compound; symmetry; case; method; volume [Å³ per atom]; measured
spinel germanium nitride; -; -; MACE-MPA-0 (machine-learned potential); 10.3; -
GeSbTe3; P21/m; -; DFT (LDA); 28.2; -
Ga2SeS; P3m1; -; vdW-DF2; 26.1; -
Pb2Sn2SeTe3; R3m; -0.5% equibiaxial strain in (0001); MACE-MPA-0 (machine-learned potential); 32.7; -
half-Heusler HfIrAs; F-43m; -; MS0; 18.5; -
Cd2InSbO6; R3; -; DFT-PBEsol; 12.5; -
potassium dithiomolybdate; C2/c; -; SevenNet-l3i5 (machine-learned potential); 24.9; -
Ag3Cu2In; P-6m2; -; DFT (r2SCAN); 16.4; -
Zn3InAlS6; R3m; -; PET-OMat-S+D3(BJ) (machine-learned potential); 20.2; -
ammonium chloride phase III; -; -; PET-MAD-S 1.6 (machine-learned potential); 9.5; -
RuPt2Cd; P4/mmm; -; LAK; 16.5; -
IrNiSi4; P4/mmm; -; HISS; 13.8; -
TiNb2Al9; Fmmm; at 5 GPa; r2SCAN+SOC; 15.2; -
ZrSSe; P3m1; -; PET-OMat-S+D3(BJ) (machine-learned potential); 23.2; -
tetragonal potassium azide; -; uniaxial strain ε = -2% along [100]; r2SCAN+D3(BJ); 15.7; unstrained KN3 (I4/mcm): volume 16.62 Å³/atom (diffraction)
MgTaRuIr; F-43m; -; DFT-PBEsol; 14.9; -